compound; space group; case; theory; result; experiment
TiSnS4; I-4; -; HSE06; calculated minimum direct band gap 2.260 eV; -
hexagonal boron nitride; -; biaxially strained by +2.4% in the (0001) plane, cell otherwise fixed; TASK; calculated minimum direct band gap 6.077 eV; BN (hexagonal (layered), P63/mmc): smallest direct gap 6.42 eV (film, 300 K, photocurrent excitation spectroscopy)
Ca2PtO4; Cmmm; -; B1WC; calculated minimum direct band gap 3.265 eV; -
YBiO2S; P3m1; on the lattice of LaBiO2S; r2SCAN; calculated minimum direct band gap 3.123 eV; -
GeS2; Ibam; on the lattice of SiS2; HSE06+D3; calculated minimum direct band gap 3.510 eV; -
Ba3OS2; P-3m1; -; r²SCAN0; calculated minimum direct band gap 4.100 eV; -
MoY6O12; #148; -; HSEsol; calculated minimum direct band gap 3.686 eV; -
AlCdCuTe3; #8; -; DD-r²SCANH+SOC; calculated minimum direct band gap 1.496 eV; -
YKFr2Br6; #225; -; RS-DDH; calculated minimum direct band gap 6.763 eV; -
HfSi3CGe3; #160; -; HSE12; calculated minimum direct band gap 1.914 eV; -
Zn3Cd3Se5Te; #156; -; B3LYP; calculated minimum direct band gap 1.587 eV; -
SnLi2GeS4; #121; -; rSCAN; calculated minimum direct band gap 2.107 eV; -
Zn6Te5S; #8; biaxially strained by +1% in the (001) plane; r²SCAN+D3(BJ)+SOC; calculated minimum direct band gap 0.901 eV; -
LaRbKSbSe4; #10; -; PBEsol; calculated minimum direct band gap 1.474 eV; -
Al4InP4Sb; #160; lattice parameters set to InAl4P4As values; r2SCAN; calculated minimum direct band gap 1.287 eV; -
Ge3Se4O2; P1; -2.4% biaxial strain in the (010) plane; r2SCAN; calculated minimum direct band gap 1.861 eV; -
ZnMg3O4; #47; under an applied pressure of 8 GPa; PBEsol+D3(BJ); calculated minimum direct band gap 3.821 eV; -
Al2Ga3YN6; #115; -; B3LYP; calculated minimum direct band gap 3.369 eV; -
Al5InAs3P3; #156; biaxially strained by -1% in the (0001) plane; HSE06; "calculated minimum direct band gap 2.010 eV; E(ε) − E(0) 2.484 meV atom⁻¹; ⟨σ∥⟩ (tension positive) -1.792 GPa"; -
rocksalt strontium sulfide; #225; +0.8% [111] uniaxial strain; DD-r²SCANH; calculated minimum direct band gap 4.678 eV; unstrained SrS (NaCl structure, Fm-3m): smallest direct gap 4.83 eV (2 K, at X)
InKC2O6; #148; biaxially strained by +0.8% in the (0001) plane; GW (G₀W₀@HSE06); calculated minimum direct band gap 7.733 eV; -
SbNbO4; Cmc21; -; SG4; calculated minimum direct band gap 2.345 eV; SbNbO4 (Pna21): band gap 3.1 eV (powder, diffuse reflectance)
Ge2Si; #44; -1.5% [001] uniaxial strain; HSE06; calculated minimum direct band gap 1.626 eV; -
SrSbAsO6; P312; -; LDA (VWN); calculated minimum direct band gap 3.348 eV; -